Formula & Space group & Case & Method & Remark & Result & expt. \\
\hline
BeHgZn2Te4 & I-4 & - & PBEsol & - & calculated widest band gap in the vicinity of the Fermi level 1.083 eV; calculated gap between the highest occupied and lowest unoccupied levels 1.083 eV & - \\
Ba$_2$SrReO$_6$ & C2/m & (010) surface plane, 6.0 Å film & r²SCAN & doubtful: the average over energy may be far from the value at the Fermi level itself, and can even change the other way & density of states within about 0.2 eV of the Fermi energy 0.563 states/eV per atom & - \\
La$_6$Pd$_{12}$PtZn$_4$ & Im$\bar{3}$m & far pair & PBEsol & - & density of states within about 0.4 eV of the Fermi energy 0.381 states/eV per atom; pair interaction energy (negative = attractive) -0.008 eV & - \\
Co4Pt5Ni & P4/mmm & - & PBEsol+DMFT & - & maximum dynamically screened moment of a d shell in the paramagnetic state 1.437 Bohr magnetons; maximum equal-time d-shell moment 1.867 Bohr magnetons; mass enhancement m*/m 3.009 & - \\
MgPb$_2$S$_2$Se & P3m1 & (11$\bar{2}$0) surface plane, 8.1 Å film & HSE06 & - & calculated minimum direct band gap 2.640 eV & - \\
Fr$_2$Se & Fm$\bar{3}$m & (110) surface plane, 6.0 Å film & PBEsol & - & calculated energy gap 1.35 eV & - \\
SrTiSb$_2$ & R$\bar{3}$m & (11$\bar{2}$0) surface plane, 4.1 Å film & r²SCAN & - & electron affinity 3.40 eV & - \\
Ir$_3$Zn$_7$ & C2/m & (010) surface plane, 7.7 Å film & PBEsol & - & density of states within about 0.2 eV of the Fermi energy 0.388 states/eV per atom & - \\
1T-HfS2 & P-3m1 & - & DSH & - & calculated widest band gap in the vicinity of the Fermi level 2.038 eV; calculated gap between the highest occupied and lowest unoccupied levels 2.038 eV & band gap 1.7 eV \\
K$_2$NaZnF$_6$ & I4/m & aluminum substituting for zinc, 1 in 4 & PBEsol & - & substitutional energy -7.93 eV & - \\
RbScS2 & R-3m & (11-20) surface, 7.6 Å film & WC & - & calculated minimum direct band gap 2.063 eV & - \\
Hg$_2$Zn$_2$S$_3$Se & Cm & (010) surface plane, 10.0 Å film & PBEsol & - & surface energy σ 0.28 J m-2 & - \\
ZrNi2In5 & I4/mmm & (100) surface, 6.5 Å film & LDA & - & calculated energy gap 0.00 eV & - \\
P4N3Cl11 & R3 & - & SCAN0 & - & calculated widest band gap in the vicinity of the Fermi level 5.110 eV; calculated gap between the highest occupied and lowest unoccupied levels 5.110 eV & - \\
Sc$_4$CoNi$_3$ & P4/mmm & - & PBEsol & - & lowest optical-branch frequency at the BZ center (negative for an imaginary mode) 78.65 cm-1 & - \\
Al$_2$O$_3$ & Pm & chlorine substituting for oxygen (site 8 of 9), 1 in 18 & r²SCAN+D3(BJ) & - & substitutional energy 5.24 eV & - \\
ScAu$_5$ & P$\bar{6}$2m & - & WC & doubtful: it includes the strain energy of another functional's geometry & enthalpy of formation -0.43 eV atom⁻¹ & - \\
CaY$_4$Rh$_5$ & P4/mmm & (101) surface plane, 10.0 Å film & HSE06 & - & E$_{vac}$ − E$_F$ 3.03 eV & - \\
Ti$_3$MoZn$_2$ & Cmmm & - & SevenNet-0 (machine-learned potential) & - & enthalpy of formation -0.31 eV atom⁻¹ & - \\
SrLa$_2$InN & P4/mmm & neutral nitrogen-site vacancy, 30-atom cell & PBEsol & - & density of states within about 0.4 eV of the Fermi energy 0.686 states/eV per atom & - \\
M'-type LuTaO$_4$ & - & hafnium substituting for lutetium, 1 in 4 & PBEsol & doubtful: differences from other cells or methods may come from unequal k-meshes, smearings or other settings & maximum spin magnetic moment on a single atom 0.162 Bohr magnetons & - \\
L10 NiCu & - & palladium substituting for nickel, 1 in 16 & SevenNet-l3i5 (machine-learned potential) & - & substitutional energy -0.41 eV & - \\
Hf$_2$ZrPd$_9$ & P4/mmm & neutral palladium-site vacancy (site 4 of 4), 24-atom cell, from the pure elements & PBEsol & - & defect formation enthalpy ΔH$_f$ 2.44 eV & - \\
LaY5Sb6 & C2/m & (010) surface, 13.1 Å film & LDA & doubtful: it includes the strain energy of another functional's geometry & surface energy σ 1.27 J m-2 & - \\
Zr$_2$TiAl & Fm$\bar{3}$m & - & LDA & - & calculated energy gap 0.00 eV & - \\
cubic AuCo$_{3}$N & Pm$\bar{3}$m, #221 & - & HISS & - & maximum spin magnetic moment on a single atom 1.774 Bohr magnetons & - \\
VPO$_5$ & P4/nmm & - & r²SCAN & - & atomic volume 11.5 A^3/atom & VPO5 (Pnma): volume 11.87 Å³/atom (diffraction) \\
Hg$_3$ZnS$_4$ & P$\bar{4}$3m & antimony substituting for zinc, 1 in 4 & LDA & - & calculated widest band gap in the vicinity of the Fermi level 0.532 eV; calculated gap between the highest occupied and lowest unoccupied levels 0.000 eV & - \\
Zr$_5$Ge$_4$ & P6$_3$/mcm & molybdenum substituting for zirconium (8-fold site), 1 in 20 & HSE06 & - & density of states within about 0.4 eV of the Fermi energy 0.323 states/eV per atom & - \\
HfAuIn & Cmcm & (001) surface, 5.1 Å film & r²SCAN & - & calculated energy gap 0.00 eV & - \\
Y5Bi4Te & I4/m & neutral Te-on-Y antisite (next to 4 Bi and 2 Te), 30-atom cell, from the pure elements & r²SCAN & doubtful & defect formation enthalpy ΔH$_f$ 4.15 eV & - \\
PtSbAs & P2$_1$/c & (001) surface plane, 9.4 Å film & r²SCAN & - & ⟨d$_{NN}$⟩ 2.500 angstrom; geometric slab thickness excluding atomic radii 7.512 angstrom; shortest interatomic distance 2.414 angstrom & - \\